Calculated properties

Q: What does r²SCANh give for Mo3Ni2O8 (P63mc, No. 186) (r2SCAN+U relaxed structure)?
A: The theoretical band gap is 2.5 eV.
In the lab, it shows a band gap of 1.7 eV (polar hexagonal A2Mo3O8 (kamiokite type), single crystal, optical transmittance).

Q: What does DFT-PBEsol give for Zn2CaP2 (P-3m1, No. 164)?
A: The volume is 18 Å³ per atom.
In the lab, Zn2CaP2 (P-3m1) shows a volume of 19.31 Å³/atom (diffraction).

Q: What does B3LYP give for gamma-copper iodide?
A: The highest phonon at Γ with LO-TO splitting is 128 cm⁻¹ and the LO phonon at Γ is 128 cm⁻¹.
When it is measured, the zone-centre LO phonon is 151 cm⁻¹ (zincblende, 40 K).

Q: What does DFT-r2SCAN give for Heusler SnMnRh2?
A: The volume is 15 Å³ per atom.
Experimentally, SnMnRh2 (Fm-3m) has a volume of 15.20 Å³/atom (diffraction).

Task: estimate the BLYP result for lithium fluoride.
Answer: volume 9 Å³ per atom
When it is measured, the volume is 8.17 Å³/atom (diffraction).

Task: estimate the revPBE result for Heusler SnHfRu2 (Fm-3m, No. 225).
Answer: formation energy -0.6 eV per atom

Q: What does BLYP give for B3 beryllium telluride?
A: The elastic constant C33 is 91.0 GPa, the elastic constant C44 is 47.1 GPa and the elastic constant C66 is 47.1 GPa.

Task: estimate the r²SCANh result for Y3Al5O12 garnet (remark: of the electrons alone, at long wavelengths).
Answer: refractive index 1.82 and birefringence 0.000
When it is measured, the refractive index is 1.83 (garnet, at 1060 nm).